r²SCAN gives YMnCo4 (P63mc) a net magnetization of 1.72 μB per atom.
PBE+U gives rhombohedral lanthanum orthoferrite a heat of formation of -2.75 eV per atom. Experimentally, LaFeO3 (Pnma) has a formation enthalpy of -1351 kJ/mol (compiled experimental thermochemistry).
PBE gives Co2Ge2Pr (I4/mmm) (no spin) a density of 7.95 g/cm3 and a N(EF) of 0.71 per eV per atom.
r2SCAN+rVV10 predicts that CuI3Te2W3 (P-1) has a heat of formation of -0.03 eV per atom.
r²SCAN predicts that B4Na2PtRh3 (C222) has a heat of formation of -0.38 eV per atom.
HSE06 predicts that CuRbS4Y2 (Cmcm) has a calculated min. direct gap of 2.08 eV.
r²SCAN gives high-temperature Ir2LaSi2 a cell volume per atom of 17.6 Å³/atom. Measurements on Ir2LaSi2 (I4/mmm) find a volume of 17.18 Å³/atom (diffraction).
r²SCAN predicts that As2BeO6 (I-42m) has a density of 2.75 g/cm3, a signed distance to the hull of all other phases (positive above) of 17 meV per atom and a cohesive energy per atom of 4.57 eV per atom.
r²SCAN predicts that Mg2Ir5B2As (P4/mbm) has a heat of formation of -0.46 eV per atom.
r2SCAN+rVV10 gives Na4Ra2SnAs4 (P61) a net magnetization of 0.00 μB per atom.
r2SCAN+U gives MnFeCr2O8 (Pmma) a density of 3.80 g/cm3 and a signed distance to the hull of all other phases (positive above) of 81 meV per atom.
r²SCAN predicts that Fe2MgN4Si (Pmn21) has a calculated min. direct gap of 1.58 eV.
HSE06 gives Au2Br6Pt (C2/m) a calculated min. direct gap of 1.74 eV.
HSE06 gives Li2NaP (P63/mmc) a calculated min. direct gap of 2.05 eV.
r2SCAN+rVV10 gives BaIn2Sb2 (P63/mmc) a net magnetization of 0.00 μB per atom.
PBE predicts that AsLaSb (P4/nmm) has a net magnetization of 0.00 μB per atom.
AFQMC on cohesion (with the RPA's size correction) gives CdAlBO4 (I-4) an auxiliary-field QMC cohesive energy E_coh of 5.64 eV per atom and a fraction of the cohesive energy due to electron correlation of 30 %.
HSE06 under pressure (with r2SCAN+rVV10's cells and pressures) predicts that Rb5S2Cl (P21/c) has a dE_g/d ln V of the lowest direct gap (HSE06) of -1.61 eV.
PBE predicts that F5FeOV (P21) has a cell volume per atom of 14.2 Å³/atom.
r²SCAN gives TlFe(SO4)2 (R-3) a calculated band gap Eg of 1.86 eV.
r2SCAN+U fit to orders gives MnCrO4 (Cmmm) (transition: Curie) a θCW (fit to energies of magnetic configurations) of 148 K.
r²SCAN predicts that KNbO5Ti (P21/m) has a density of 3.61 g/cm3, a signed distance to the hull of all other phases (positive above) of 13 meV per atom and a cohesive energy per atom of 6.24 eV per atom.
DD-r2SCANH with spin-orbit coupling gives BaMgS4Si (I222) a calculated band gap Eg of 5.37 eV.
r²SCAN predicts that O4TaTi (P2/c) has a heat of formation of -3.14 eV per atom.